Benchmark for Rb2CrO4 (Pnma)

### Volume
| source | value | notes |
|---|---|---|
| expt. | 18.45 Å³/atom | 293 K, diffraction |
| expt. | 18.61 Å³/atom | diffraction |
| r2SCAN+U | 18.52 Å³/atom | calculated |
| DFT (r2SCAN) | 18.51 Å³/atom | calculated |
| r2SCAN+rVV10 | 17.91 Å³/atom | calculated |

### Density
| source | value | notes |
|---|---|---|
| expt. | 3.518 g/cm³ | orthorhombic |
| expt. | 3.5 g/cm³ | orthorhombic |
| expt. | 3.52 g/cm³ | - |
| r2SCAN+U | 3.68 g/cm³ | calculated |
| DFT (r2SCAN) | 3.68 g/cm³ | calculated |
| r2SCAN+rVV10 | 3.8 g/cm³ | calculated |

### Formation energy
| source | value | notes |
|---|---|---|
| expt. | -338 kcal/mol, or -2.094 eV/atom | formation enthalpy, 298 K |
| DFT (r2SCAN) | -2.148 eV/atom | calculated |
| r2SCAN+U | -2.085 eV/atom | calculated |
| r2SCAN+rVV10 | -2.187 eV/atom | calculated |